Computed values

| Compound | Space group | Case | Functional | Remark | Calculated bandgap energy [eV] | experiment |
|---|---|---|---|---|---|---|
| SrCaBr<sub>2</sub> | R-3m | +3% uniaxial strain along [1-100], other dimensions held | HSE06 hybrid DFT | - | 0.00 | - |
| Pd<sub>5</sub>In | P-62m | - | r2SCAN meta-GGA | - | 0.00 | - |
| Nb<sub>3</sub>Rh | Pm-3n | - | DFT-LDA | - | 0.00 | band gap = 0 eV (a metal, no gap) |
| MgAg<sub>2</sub>SiSe<sub>4</sub> | I-42m | +1.5% uniaxial strain along [001] | N12-SX | - | 1.86 | - |
| Al<sub>2</sub>Te<sub>3</sub> | Cm | - | evGW0@r2SCAN | - | 1.86 | Al2Te3 (hexagonal, P63mc): band gap = 2.3 eV |
| ZnTiN<sub>2</sub> | P3m1 | on the lattice of ZnHfN2 | DFT-LDA | - | 1.15 | - |
| RhGaS | Pmn21 | -2% uniaxial strain along [010] | optB86b-vdW | - | 0.31 | - |
| In2GaAlP4 | Cm | -3.6% biaxial strain in the (100) plane, other dimensions held | GW (G₀W₀@HSE06) | - | 1.74 | unstrained Al0.25Ga0.25In0.5P (alloy, F-43m): band gap = 2.25 eV (disordered alloy, at direct-indirect crossover composition) |
| RbKCu<sub>2</sub>Se<sub>2</sub> | P-3m1 | - | DFT (PBEsol) | - | 0.18 | - |
| HgO | P3221 | +4.5% biaxial strain in the (11-20) plane | r2SCAN+D3(BJ) | doubtful | 1.74 | unstrained HgO (Pnma): band gap = 2.2 eV (at an unstated temperature) |
| BN | F-43m | -1.5% uniaxial strain along [111] | non-SCC DFTB (tight binding) | - | 8.86 | unstrained BN (zincblende, F-43m): band gap = 6.3 eV (single crystal, indirect, band edge emission) |
| RbMgSb | P4/nmm | at 1 GPa | DFT-LDA | - | 1.00 | - |
| rhombohedral Bi2Te3 | R-3m | -2.4% uniaxial strain along [1-100] | HSE06+D3 | - | 0.88 | unstrained Bi2Te3 (R-3m): band gap = 0.13 eV (298 K) |
| FrAu<sub>2</sub>CuSe<sub>2</sub> | C2/m | +1% uniaxial strain along [010] | DSH | - | 3.03 | - |
| Ti<sub>5</sub>Cr | Cmmm | - | r2SCAN meta-GGA | - | 0.00 | - |
| Sn<sub>3</sub>ZnO<sub>4</sub> | Amm2 | - | HSE06 hybrid DFT | - | 1.33 | - |